Simulation summary

| Crystal | Space group | System | lab value | Theory | Cell volume per atom [Å3/atom] |
|---|---|---|---|---|---|
| CdZrPbO$_5$ | P$\bar{1}$, No. 2 | - | - | r2SCAN | 13.9 |
| Y6Ru4AgAu | I4/mmm | - | - | PBEsol | 20.1 |
| ordered CaAuAs$_{0.5}$Sb$_{0.5}$ | P3m1, No. 156 | - | - | HSE06 | 24.0 |
| Ti | Fddd, No. 70 | - | Ti (P63/mmc): volume 17.66 Å³/atom (diffraction) | HSE06 | 17.2 |
| Ti3Cu4 | I4/mmm | +0.5% uniaxial strain along [001] | unstrained Ti3Cu4 (I4/mmm): volume 13.86 Å³/atom (diffraction) | HISS | 13.8 |
| Ge4C | R3m | +2% biaxial strain in the (0001) plane | - | GFN1-xTB (tight binding) | 20.4 |
| Al$_2$SSe$_2$ | Cc, No. 9 | - | - | r2SCAN+D3(BJ) | 23.7 |
| TiPd2In | Fm-3m | - | - | HSE06 | 16.4 |
| PtAu$_2$Cu$_4$ | I4/mmm, No. 139 | - | - | MACE-MPA-0 (machine-learned potential) | 15.8 |
| K$_3$MgCuBiO$_6$ | C2, No. 5 | - | - | HSE06 | 13.6 |
| C$_2$BrNO | P$\bar{1}$, No. 2 | - | - | HSE06+D3 | 20.6 |
| Ti3Mo2Pt | P4/mmm | at 4 GPa | - | HISS | 15.1 |